Benchmark for Ag3AsS3 (R3c)

### Lattice constant a
| source | value | notes |
|---|---|---|
| lab | 10.8 Å | 298 K |
| lab | 10.816 Å | proustite, 299 K, X-ray diffraction |
| DFT-r2SCAN | 10.71 Å | calculated |
| DFT-PBEsol | 10.63 Å | calculated |

### Lattice constant c
| source | value | notes |
|---|---|---|
| lab | 8.66 Å | proustite |
| lab | 8.695 Å | proustite |
| DFT-PBEsol | 8.777 Å | calculated |
| DFT-r2SCAN | 9.152 Å | calculated |

### Shear modulus
| source | value | notes |
|---|---|---|
| lab | 11 GPa | proustite, single crystal, 298 K, isotropic average |
| DFT-HSE06 | 8 GPa | calculated |

### Bulk modulus
| source | value | notes |
|---|---|---|
| lab | 36.8 GPa | proustite, single crystal, 298 K, adiabatic |
| DFT-HSE06 | 26 GPa | calculated |

### Volume
| source | value | notes |
|---|---|---|
| lab | 20.98 Å³/atom | diffraction |
| lab | 21.03 Å³/atom | 300 K, diffraction |
| lab | 20.85 Å³/atom | 63 K, diffraction |
| DFT-PBEsol | 20.46 Å³/atom | calculated |
| PET-OMAD-S (machine-learned potential) | 20.39 Å³/atom | calculated |
| DFT-PBE | 22.83 Å³/atom | calculated |
| DFT-HSE06 | 22.68 Å³/atom | calculated |
| PET-MAD-S 1.6 (machine-learned potential) | 21.8 Å³/atom | calculated |
| PET-OMat-S (machine-learned potential) | 22.74 Å³/atom | calculated |
| r2SCAN+rVV10 | 20.88 Å³/atom | calculated |
| DFT-r2SCAN | 21.71 Å³/atom | calculated |
| DFT (LDA) | 19.28 Å³/atom | calculated |
| vdW-DF-cx | 20.45 Å³/atom | calculated |
| MACE-MPA-0 (machine-learned potential) | 22.35 Å³/atom | calculated |

### Highest zone-center phonon (calculated without LO-TO splitting)
| source | value | notes |
|---|---|---|
| lab | 364 cm⁻¹ | powder, 77 K, infrared absorption |
| DFT-r2SCAN | 363 cm⁻¹ | calculated |
| DFT-PBEsol | 356.4 cm⁻¹ | calculated |